Calculated properties

- BiSi2NbO8(1 0 0) surface (space group I-4m2), 3.4 Å film: PBE valence band maximum below the vacuum level 6.58 eV
- In2GaSb3 (space group P3m1), (11-20) surface, 6.8 Å film: AM05 electron affinity 4.21 eV
- Li3Bi (space group P63/mmc), (10-10) surface, 8.3 Å film: PET-OMat-S (machine-learned potential) surface energy σ 0.82 J m⁻²
- GeGaSbTe4, atomically thin sheet: PBEsol density of states N(E) averaged over approximately E_F ± 0.4 eV 0.411 states/eV per atom
- Mg2Zn2Si4P3N5 (space group P1): PBE electron effective mass m* 0.61 m_e
- Ga4N2PAs (space group P3m1), neutral gallium vacancy (V_Ga) (next to 3 N), 32-atom cell: PBEsol density of states N(E) averaged over approximately E_F ± 0.4 eV 0.226 states/eV per atom
- NaCuCl2 (space group P3m1): PET-OMAD-S+D3(BJ) (machine-learned potential) formation energy from the elements -1.04 eV/atom
- α-quartz silica(0001) surface, 7.3 Å film: RPBE (remark: doubtful: it includes the strain energy of another functional's geometry) surface energy σ 2.16 J m⁻² [experiment: SiO2 (quartz, P3121): mean surface energy = 0.78 J/m² (powder)]
- chromium(II) fluoride (CrF2) (space group P2_1/c), (0 1 0)-oriented surface, 6.9 Å film: PBEsol+U (remark: doubtful: it includes the strain energy of another functional's geometry) surface energy σ 0.94 J m⁻²
- TaMoS2Se2 (space group P3m1), P substituting for S (next to 3 Ta), 1 in 8: LDA density of states N(E) averaged over approximately E_F ± 0.4 eV 0.365 states/eV per atom
- auric oxide (Au2O3) (space group Fdd2): r2SCAN theoretical band gap 1.22 eV
- Mg3Zn2S5 (space group I4/mmm), silver on the magnesium site (Ag_Mg) (site 2 of 2), 16.7% Ag: LAK theoretical E_LUMO − E_HOMO 0.000 eV
- silver chloride (AgCl) (space group P6_3mc): HSE06@PBE theoretical band gap 2.62 eV [experiment: AgCl (phase not stated): band gap = 3.3 eV (single crystal, 4.2 K, indirect)]
- Ga2Te2S (space group Cc): PBE theoretical band gap 0.78 eV
- gallium(II) sulfide (GaS) (space group P6_3mc): MACE-MPA-0+D3(BJ) (machine-learned potential) volume per atom 22.1 Å^3/atom [experiment: GaS (P63/mmc): volume = 21.57 Å³/atom (diffraction)]
- AlGaTe2, lead on the gallium site (Pb_Ga) in a sheet, 20% Pb: PBEsol electron affinity 4.28 eV